First-principles data

Formula	Space group	System	Theory	Remark	Volume [Å³ per atom]	lab value
TaNb3C4	Imm2	-	revPBE	-	11.8	-
SnCO4	R-3m	-	r2SCAN	-	18.0	-
AlB2P2As	P3m1	+3% biaxial strain in the (10-10) plane	r2SCAN	-	15.7	-
Ti	Im-3m	-	spline MEAM (force field)	-	17.5	volume = 17.68 Å³/atom (298 K, diffraction)
PZT 50/50	P4mm	-	PBE	-	14.2	-
LaCrGe3	P63/mmc	-	PET-OMat-S (machine-learned potential)	-	19.3	volume = 19.20 Å³/atom (295 K, diffraction)
MgBe4Au3	R3	-	r2SCAN	-	13.1	-
Nb2VN3	Immm	at p = 1.5 GPa	BLYP	doubtful	10.7	-
dhcp Al	P63/mmc	started as P63/mmc	EAM (force field)	-	16.7	Al (Fm-3m): volume = 16.41 Å³/atom (diffraction)
cubic germanium telluride	-	-	SCAN	-	26.0	volume = 27.16 Å³/atom (diffraction)
ScCu3In2O6	C2/m	uniaxially strained by -0.75% along [100]	MACE-MPA-0 (machine-learned potential)	-	13.9	-
SnSi4C5	R3m	+1% biaxial strain parallel to (10-10)	PET-OMat-S (machine-learned potential)	-	11.8	-
AlB3N2P2	R3m	at p = 6 GPa	PET-OMat-S (machine-learned potential)	-	9.8	-
Mo2PtAg	Pmm2	-	EAM (force field)	-	16.7	-
In2PAs	R-3m	-	PBE	-	22.5	-
silver metasilicate	Cmcm	-	PBE	-	15.4	Ag2SiO3 (P212121): volume = 13.35 Å³/atom (diffraction)
SnMoS4	P2/m	-	LDA	-	19.2	-
BaPbHf2O6	P4/mmm	-	PBE	-	14.5	-
MgZn3O4	Amm2	uniaxially strained by -3% along [010]	WC	-	12.2	-
fluorite-type magnesium fluoride	Fm-3m	at p = 16 GPa	MACE-MPA-0 (machine-learned potential)	-	9.0	MgF2 (P42/mnm) at ambient pressure: volume = 10.73 Å³/atom (diffraction)
SiO2	Pccn	-	non-SCC DFTB (tight binding)	-	13.0	SiO2 (P3221): volume = 12.58 Å³/atom (298 K, diffraction)
InGa2AlSb4	Pmm2	uniaxially strained by -0.5% along [100]	r2SCAN	-	30.4	-
post-perovskite calcium iridate	-	+1.6% biaxial strain parallel to (001)	PBEsol	-	11.4	unstrained CaIrO3 (Cmcm): volume = 11.29 Å³/atom (2 K, diffraction)
Hf3P2S3	P-62m	-1.5% biaxial strain parallel to (0001)	PET-MAD-S 1.6 (machine-learned potential)	-	18.9	-